| compound | symmetry | system | observed | functional | result |
|---|---|---|---|---|---|
| ZnLa₂O₄ | I4/mmm | - | - | GGA-PBEsol | length of lattice vector a 3.891 Å; unit cell dimension c 12.55 Å; ρ_calc 7.116 g/cm³; mean nearest-neighbor separation 2.134 Å |
| SrAgVF₆ | P3̄1c | - | - | PBE+U | length of lattice vector a 5.842 Å; unit cell dimension c 10.04 Å |
| GeTiSSe₃ | P3m1 | at 3 GPa | - | rev-vdW-DF2 | length of lattice vector a 3.502 Å; unit cell dimension c 11.36 Å; ρ_calc 5.357 g/cm³; mean nearest-neighbor separation 2.504 Å; average distance from the Ge site to its 6 nearest neighbors 2.541 Å |
| HfMo2N3 | P-3m1 | - | - | GGA-PBE | length of lattice vector a 2.925 Å; unit cell dimension c 17.29 Å; ρ_calc 10.69 g/cm³; mean nearest-neighbor separation 2.206 Å |
| NaFeF₃ | Cmcm | +1.5% biaxial strain in the (010) plane | NaFeF3 (Cmcm): a = 3.138, b = 10.209, c = 7.459 Å (on the paper's own axes) | GGA-PBE | length of lattice vector a 3.194 Å; lattice constant b 10.28 Å; unit cell dimension c 7.587 Å; ρ_calc 3.621 g/cm³; mean nearest-neighbor separation 2.148 Å; shortest Na nearest-neighbour distance 2.335 Å |
| ordered PtIn₁.₅Ga₀.₅ | P4̄m2 | - | - | GGA-PBE | length of lattice vector a 4.488 Å; unit cell dimension c 6.393 Å; ρ_calc 10.37 g/cm³; mean nearest-neighbor separation 2.740 Å; shortest Pt nearest-neighbour distance 2.709 Å; distance from Pt to its farthest first-shell neighbor 2.802 Å |
| ordered Hg₀.₈Zn₀.₂Se | R3m | +2% uniaxial strain along [0001] | - | GGA-PBEsol | length of lattice vector a 4.242 Å; unit cell dimension c 53.60 Å; ρ_calc 7.532 g/cm³; mean nearest-neighbor separation 2.602 Å; shortest Zn nearest-neighbour distance 2.455 Å; distance from Zn to its farthest first-shell neighbor 2.548 Å |
| PrMn₄Fe₃O₁₂ | Im3̄ | - | - | PBE+U | length of lattice vector a 7.534 Å |